DFT results

crystal; space group; system; functional; remark; result; measured
Si2CGe; P-4m2; -0.5% uniaxial strain along [100]; GFN1-xTB (tight binding); -; "strain energy per atom 0.278 meV/atom; axial stress under uniaxial loading (tensile positive) -1.014 GPa"; -
In2GaAlAs4; I-4; -; DFT-PBEsol; -; heat of formation -0.28 eV per atom; -
GaTa4C2As; P-6m2; -; DFT-PBEsol; -; "near-Fermi-level density of states (DOS, window half-width ≈ 0.2 eV) 0.313 states/eV per atom; shear modulus (VRH average) 125.2 GPa; Young's modulus E in the Hill approximation 315.9 GPa; elastic tensor component C11 356.2 GPa; elastic tensor component C12 115.2 GPa; elastic tensor component C13 179.0 GPa"; -
Al2MgSrGe2; P-3m1; -; PET-OMAD-S (machine-learned potential); -; lowest zone-centre optic mode frequency (negative when imaginary) 110.5 cm⁻¹; -
InBiS3; Cmc2_1; -; r²SCAN+D3(BJ); -; volume 26.7 A^3/atom; -
zinc-blende CdS; F-43m; +2.4% uniaxial strain along [111]; DFT-PBEsol; doubtful; static dielectric constant ε0 10.1; unstrained CdS (wurtzite, P63mc): static permittivity 9.12 (one of two listed values)
InMn; P6/mmm; -; PBEsol+SOC; -; magnetic moment 1.58 μB/atom; -
SrGeN2; I-42d; -; GLLB-SC; -; hole conductivity effective mass (directional harmonic mean) 1.542 m0; -
Sc2SiS; R-3m; -; r²SCAN+SOC; -; heat of formation -1.45 eV per atom; -
In6P4SbAs; Cm; (010) plane strained biaxially by +1.5%; DFT-r2SCAN; -; lowest zone-centre optic mode frequency (negative when imaginary) 37.35 cm⁻¹; -
SnCuY3S7; P6_3; -; DFT-PBEsol; -; lowest zone-centre optic mode frequency (negative when imaginary) 54.14 cm⁻¹; -
Ga7As2Sb5; R3m; -; PET-OMAD-S+D3(BJ) (machine-learned potential); without LO-TO splitting; top zone-centre optical mode 256 cm⁻¹; -
Al3Mn4Si; P4/mmm; -; DFT-PBEsol; -; heat of formation -0.29 eV per atom; -
Mn4Zn3GaSi4; Amm2; -; DFT-PBEsol; -; bulk modulus K 139 GPa; -
Zn6S2TeSe3; P1; -0.75% uniaxial strain along [001]; DFT-r2SCAN; without LO-TO splitting; top zone-centre optical mode 309 cm⁻¹; -
GaAlIn2S4; P1; with the lattice vectors of In2AlGaSe4; DFT-PBEsol; -; theoretical Eg (direct) 1.440 eV; -
TaAgO3; R-3c; -; DFT-HSE06; -; theoretical band gap 3.48 eV; -
SrBe2PAs; I4mm; -; DFT-PBEsol; -; theoretical band gap 0.49 eV; -
Ba3CaAu; Pm-3m; -; DFT-r2SCAN; -; heat of formation -0.30 eV per atom; -
SnNb3; Pm-3n; with the lattice vectors of Mo3Sn; DFT-PBEsol; -; near-Fermi-level density of states (DOS, window half-width ≈ 0.2 eV) 1.294 states/eV per atom; -
SmLiS2; R-3m; +1.12% shear, axes [0001] and [11-20]; SevenNet-0 (machine-learned potential); -; lowest zone-centre optic mode frequency (negative when imaginary) 72.62 cm⁻¹; -
Cd3ZnBe2Te6; P1; -; HISS; -; conduction-band effective mass 0.16 m0; -
PbTl2HgCl4; C2/m; -; TASK; -; theoretical Eg (direct) 4.038 eV; -
La4ZnMgN4; Cmmm; -; DFT-r2SCAN; -; volume 18.7 A^3/atom; -
CdZn5Se3Te3; P3m1; -; DFT-PBEsol; -; "lowest zone-centre optic mode frequency (negative when imaginary) 23.18 cm⁻¹; orientation-averaged phonon thermal conductivity at 300 K 3.873 W/m-K; κ_lat ⊥ c at 300 K 4.646 W/m-K; average lattice thermal conductivity of the isotopically pure crystal at 300 K 3.978 W/m-K"; -
Heusler Co2FeGe; -; -; RPA@PBEsol; doubtful: it includes the strain energy of another functional's geometry; heat of formation -0.17 eV per atom; formation enthalpy -46 kJ/mol (give or take 0.022, at 298 K, by direct synthesis calorimetry)
SnCaS2; P4/nmm; starting from the P21/m structure; WC; -; heat of formation -1.33 eV per atom; -
Cu2LiKBr4; I222; uniaxial strain ε = +0.5% along [010]; HISS; -; theoretical band gap 4.05 eV; -
NiZrO3; R-3; +1.5% biaxial strain in the (10-10) plane, other dimensions held; MACE-MPA-0 (machine-learned potential); -; "strain energy per atom 5.179 meV/atom; average in-plane stress (tensile positive) 4.478 GPa"; -
PbIn2ZnCl6; R3; -; PET-MAD-S 1.6 (machine-learned potential); -; volume 28.5 A^3/atom; -
Ga2Al4N5P; P3m1; +2.25% biaxial strain in the (11-20) plane, other dimensions held; DFT-r2SCAN; -; "near-Fermi-level density of states (DOS, window half-width ≈ 0.4 eV) 0.044 states/eV per atom; strain energy per atom 15.18 meV/atom; average in-plane stress (tensile positive) 8.593 GPa"; -
NiMg3O4; Pm-3m; uniaxial strain ε = -1.5% along [110]; DD-RSH-CAM; -; largest single-site spin moment (m_max) 1.816 μB; -